At the DD-r²SCANH level, LiBO2 (space group Pca21) shows a calculated band gap of 12.20 eV. Measurements on LiBO2 (P21/c) find an optical gap of 7.56 eV (vacuum-UV transmission cutoff).
According to hybrid DFT (HSE06), IrSi3As3 (space group R3c) has a calculated band gap of 0.84 eV. Experimentally, IrSi3As3 (Cm) has a band gap of 1.2 eV (powder, diffuse reflectance).